Simulation summary

r2SCAN meta-GGA gives Sc2HfPt3 (Cmcm) a rigidity modulus of 40 GPa and a tensile modulus of 111 GPa.

r2SCAN meta-GGA predicts that Ca3(BO3)2 (Pnnm) has an atomic volume of 12.4 A^3/atom. Experiment gives Ca3(BO3)2 (R-3c) a volume of 11.59 Å³/atom (diffraction).